At the revPBE level, D022-ordered CrNi3 (remark: not the ground state) shows a net magnetization of 0.34 μB per atom.
According to DFT-PBEsol, neutral Sn_i in RbSn2AsBr2 (P-6m2, No. 187) (24-atom host supercell, chemical potentials taken from the elemental phases) (remark: doubtful) has a defect formation enthalpy ΔH_f of 0.70 eV.
According to DFT-PBEsol, MoFeGa(100) (I4mm, No. 107) (thickness t = 7.1 Å) (remark: doubtful) has an electronic density of states near the Fermi level (within about 0.2 eV) of 1.062 states/eV per atom.
According to r2SCAN+D3(BJ), neutral V_Se (site 2 of 3) in ZrPtSe3Te (P3m1, No. 156) (24 atoms per supercell) has an electronic density of states near the Fermi level (within about 0.4 eV) of 0.250 states/eV per atom.
According to DFT-PBEsol, a neutral Ga interstitial in InGaN2 (P3m1) (36-atom cell, from the pure elements) has a defect formation enthalpy ΔH_f of 5.33 eV.
According to DFT (r2SCAN), wurtzite MgO(11-20) (P63mc, No. 186) (thickness t = 16.5 Å) has a specific surface energy of 1.55 J/m2. As measured, MgO (phase not stated) has a surface energy of 1.2 J/m² (single crystal, effective cleavage initiation energy, approximate mean, precracked and tested at 77 K, double-cantilever beam cleavage).
At the DFT (LDA) level, P_S (next to 2 Nb and 1 Ti) in TiNbS4 (Cmmm, No. 65) (1 in every 16 substituted) (remark: doubtful: it includes the strain energy of another functional's geometry) shows a ΔE_sub of 1.68 eV.
At the DFT (LDA) level, a neutral W-on-Se antisite in W2S3Se (P3m1) (24-atom cell) (remark: doubtful: the moment doesn't fit the electron count, so bands are partly filled on this k-mesh) shows a net μ_spin per cell of 1.701 Bohr magnetons and a highest spin magnetic moment among all atomic sites of 0.918 Bohr magnetons.
At the WC level, neutral O_i in Ag (27-atom host supercell, chemical potentials taken from the elemental phases) (remark: doubtful: it includes the strain energy of another functional's geometry) shows a defect formation enthalpy ΔH_f of 0.22 eV.
According to rev-vdW-DF2, Se_S (next to 2 Cd, 1 Co and 1 Sb) in CoCdSb2S2 (Pm, No. 6) (1 in every 8 substituted) (remark: doubtful: it includes the strain energy of another functional's geometry) has a ΔE_sub of 0.41 eV.
At the DFT (r2SCAN) level, Fe2CoPt(001) (Cmcm, No. 63) (thickness t = 8.1 Å) shows an electronic density of states near the Fermi level (within about 0.2 eV) of 0.622 states/eV per atom, a spin polarisation in the vicinity of the Fermi level of -60.80 % and a highest spin magnetic moment among all atomic sites of 3.232 Bohr magnetons.
According to PBE+D3(BJ), ScNbPS2 (R3m, No. 160) has a computed band-gap energy of 0.00 eV.
At the B3LYP level, In4AlGaP3As3 (Cm, No. 8) (remark: doubtful: it includes the strain energy of another functional's geometry) shows an In4Ga2P3As3–In4Al2P3As3 mixing energy (Cm endmembers as reference) of 0.484 meV atom⁻¹.
At the DFT-PBEsol level, B2Te5(100) (I4/m, No. 87) (thickness t = 4.0 Å) shows a workfunction of 5.26 eV.
At the PBE+rVV10L level, 2H-SiC (P63mc, No. 186) (remark: doubtful: it includes the strain energy of another functional's geometry) shows an enthalpy of formation of -0.27 eV/atom. Experiment gives SiC (phase not stated) a formation enthalpy of -65.3 kJ/mol (298 K, marked uncertain).
At the PBE+D3(BJ) level, a 2D slab of 3R-MoSSe (R3m, No. 160) (layer count 3) shows an energy of cleavage of 0.64 J/m2.
According to DFT-PBE, the (110) surface of ZnO (F-43m) (8.2 Å film) has a specific surface energy of 0.88 J/m2.
According to DFT-PBEsol, Mg_Cd in Nb2Cd3P4 (P-43m, No. 215) (1 in every 12 substituted) has a ΔE_sub of -0.82 eV.
At the MACE-MPA-0+D3(BJ) (machine-learned potential) level, Lu2Si2O7(110) (C2/m, No. 12) (thickness t = 15.9 Å) shows a specific surface energy of 1.31 J/m2.
At the DFT-PBEsol level, YScAl4N6 (Pm, No. 6) shows an enthalpy of formation of -1.36 eV/atom.
According to DFT (r2SCAN), the (110) surface of rock-salt NaBr (Fm-3m) (12.5 Å film) has an E_vac − E_CBM of 1.78 eV. As measured, NaBr (Fm-3m) has an electron affinity of 0.4 eV (experimental parameter quoted from the review by Poole et al.).
According to MACE-MPA-0 (machine-learned potential), ordered NaTa0.5Nb0.5S3 (R3, No. 146) has a single-crystal elastic constant C11 of 76.87 GPa, a single-crystal elastic constant C12 of 48.74 GPa, a single-crystal elastic constant C13 of 32.59 GPa, a single-crystal elastic constant C33 of 63.77 GPa, a single-crystal elastic constant C44 of -4.38 GPa and a max. Γ phonon freq. (computed cell) of 445.6 cm-1.
At the SevenNet-l3i5 (machine-learned potential) level, ordered Sn0.25Ge0.25Si0.5O2 (P3, No. 143) shows an enthalpy of formation of -2.10 eV/atom.
According to revPBE+D3(BJ), N substituting for O in hexagonal LiO (P63/mmc) (1 in 16) has a computed widest DOS gap near the Fermi level E_F of 0.666 eV and a computed highest occupied to lowest unoccupied eigenvalue gap of 0.000 eV. Experimentally, undoped LiO (P63/mmc) has an optical gap of 3.0 eV (powder, 295 K, UV/Vis diffuse reflectance).
At the DFT-PBEsol level, the (001) surface of BaS2 (Cmcm) (6.0 Å film) shows a computed direct band gap of 1.981 eV.
At the MACE-MPA-0 (machine-learned potential) level, Cd2MgZnSn4O12 (R3) shows an enthalpy of formation of -1.77 eV/atom.
At the DFT (r2SCAN) level, γ′-Ni3Al(111) (Pm-3m, No. 221) (thickness t = 8.1 Å) shows a net magnetization of 0.29 μB per atom.
According to DFT-PBEsol, InScO3(100) (C2/m, No. 12) (thickness t = 11.5 Å) has an E_vac − E_CBM of 4.16 eV.
According to rSCAN, P_O (next to 1 W) in ordered W0.5Mo0.5O3 (P4cc, No. 103) (1 in every 24 substituted) (remark: doubtful: the moment doesn't fit the electron count, so bands are partly filled on this k-mesh) has a net μ_spin per cell of 1.444 Bohr magnetons and a highest spin magnetic moment among all atomic sites of 0.675 Bohr magnetons.
According to rev-vdW-DF2, W5S4Se2Te4 (Cm) has an enthalpy of formation of -0.49 eV/atom.
According to PET-MAD-S 1.6 (machine-learned potential), Nb2WMo2(110) (C2/m, No. 12) (thickness t = 8.5 Å) has a specific surface energy of 2.98 J/m2.
At the AM05 level, neutral V_Al (site 4 of 4) in Ga2Al4PAs5 (Cm, No. 8) (36 atoms per supercell) (remark: doubtful) shows a net μ_spin per cell of 0.248 Bohr magnetons and a highest spin magnetic moment among all atomic sites of 0.040 Bohr magnetons.